According to DFT (PBEsol), the Se_S defect (site 2 of 3) in InGaS3 (space group P6_1) (1 in 18) has a calculated max. energy gap near EF of 1.949 eV and a calculated gap between the highest occupied and lowest unoccupied levels of 1.949 eV. Experiment gives undoped InGaS3 (P61) a band gap of 2.73 eV (imaging spectroscopic ellipsometry). According to r2SCAN+D3(BJ), the N_C defect (site 2 of 2) in RbKPdC2 (space group P3m1) (1 in 12) has a calculated max. energy gap near EF of 1.463 eV and a calculated gap between the highest occupied and lowest unoccupied levels of 0.000 eV. According to DFT (PBEsol), a neutral N interstitial in Sc2GaAl2N5 (space group Imm2) (50-atom cell) has a calculated max. energy gap near EF of 1.380 eV and a calculated gap between the highest occupied and lowest unoccupied levels of 0.494 eV. According to vdW-DF-cx, the neutral V_Al defect (site 3 of 3) in Al3B5N5P3 (space group Cm) (32-atom cell) (remark: doubtful: the moment doesn't fit the electron count, so bands are partly filled on this k-mesh) has a calculated max. energy gap near EF of 0.640 eV and a calculated gap between the highest occupied and lowest unoccupied levels of 0.000 eV. At the hybrid DFT (HSE06) level, the neutral O_i defect in Ag5InF8 (space group I-4) (28-atom cell) shows a calculated max. energy gap near EF of 1.337 eV, a calculated gap between the highest occupied and lowest unoccupied levels of 1.337 eV, a total magnetization of the cell of 2 Bohr magnetons and a highest spin moment of any atom of 0.898 Bohr magnetons. At the DD-RSH-CAM level, a neutral K-on-Rb antisite (site 2 of 2) in Rb4KF5 (space group Immm) (30-atom cell) shows a calculated max. energy gap near EF of 11.97 eV and a calculated gap between the highest occupied and lowest unoccupied levels of 11.97 eV. According to HSE06+D3(BJ), the I_Te defect (site 2 of 2) in BiTe2Br4 (space group P-1) (1 in 8) (remark: doubtful) has a calculated max. energy gap near EF of 0.745 eV. According to mBEEF, the neutral V_Al defect (site 2 of 2) in Ga2AlP3 (space group Pm) (24-atom cell) has a calculated max. energy gap near EF of 1.756 eV and a calculated gap between the highest occupied and lowest unoccupied levels of 0.000 eV. According to DFT (LDA), the Cd_Zn defect (site 1 of 2) in MgZn4Te5 (space group I-4m2) (1 in 12) has a calculated max. energy gap near EF of 1.260 eV and a calculated gap between the highest occupied and lowest unoccupied levels of 1.260 eV. At the hybrid DFT (HSE06) level, the Bi_Hg defect in MgHg2SSe2 (space group Cmc2_1) (1 in 12) shows a calculated max. energy gap near EF of 1.256 eV and a calculated gap between the highest occupied and lowest unoccupied levels of 0.000 eV. At the DFT (PBEsol) level, the Sr_Na defect (site 2 of 2) in Na2LiScCl6 (space group R3) (1 in 6) shows a calculated max. energy gap near EF of 4.279 eV and a calculated gap between the highest occupied and lowest unoccupied levels of 0.000 eV. At the optB88-vdW level, a neutral Se interstitial in Sr2Cu2ZrSe5 (space group C2/m) (30-atom cell) shows a calculated max. energy gap near EF of 0.469 eV and a calculated gap between the highest occupied and lowest unoccupied levels of 0.469 eV. According to DFT (r2SCAN), Br substituting for Se (site 1 of 5) in a sheet of NbW4S5Se5 (1 in 10) has a calculated max. energy gap near EF of 1.421 eV and a calculated gap between the highest occupied and lowest unoccupied levels of 0.000 eV. At the DD-RSH-CAM level, Al3AsSb2 (space group P63mc) shows a calculated max. energy gap near EF of 0.996 eV and a calculated gap between the highest occupied and lowest unoccupied levels of 0.996 eV. At the DFT (r2SCAN) level, the Zn_In defect in BaInCrF6 (space group P3m1) (1 in 6) shows a calculated max. energy gap near EF of 1.498 eV and a calculated gap between the highest occupied and lowest unoccupied levels of 1.498 eV. At the DFT (r2SCAN) level, the neutral V_Se defect (2-fold site) in Al5As3Se3 (space group Pm) (33-atom cell) shows a calculated max. energy gap near EF of 1.631 eV and a calculated gap between the highest occupied and lowest unoccupied levels of 1.631 eV.